CdHgSTe (space group P3m1, #156) (+1.6% biaxial strain in the (0001) plane, other dimensions held) was studied in Stillinger-Weber (force field) (remark: without LO-TO splitting), where its highest Γ-point phonon frequency equals 316 cm^-1. HfZrO4 (space group P-4m2) (-2.25% biaxial strain in the (001) plane) was studied in GGA-PBE (remark: without LO-TO splitting), where its highest Γ-point phonon frequency equals 688 cm^-1. Zn3S2Se (space group P3m1, #156) (at 1.5 GPa) was studied in GGA-PBEsol (remark: without LO-TO splitting), where its highest Γ-point phonon frequency equals 340 cm^-1. Within GGA-PBE, murdochite-type Ni6MnO8 (remark: not the ground state; without LO-TO splitting) is found to have a highest Γ-point phonon frequency of 561 cm^-1. A 2D sheet of HfSe2 was studied in GGA-PBE (remark: without LO-TO splitting), where its highest Γ-point phonon frequency equals 221 cm^-1. K4Sb3Br3 (space group Cm, #8) was studied in PET-OMAD-S (machine-learned potential) (remark: without LO-TO splitting), where its highest Γ-point phonon frequency equals 201 cm^-1. Cd7S3Se2Te2 (space group Imm2, #44) was studied in SevenNet-l3i5 (machine-learned potential) (remark: without LO-TO splitting), where its highest Γ-point phonon frequency equals 262 cm^-1. ZnTe (space group F-43m, #216) was studied in PET-OMAD-S (machine-learned potential) (remark: without LO-TO splitting), where its highest Γ-point phonon frequency equals 184 cm^-1. Experimentally, ZnTe (F-43m) has a highest zone-centre phonon of 177 cm⁻¹ (zinc blende, single crystal, 300 K, off-resonance Raman).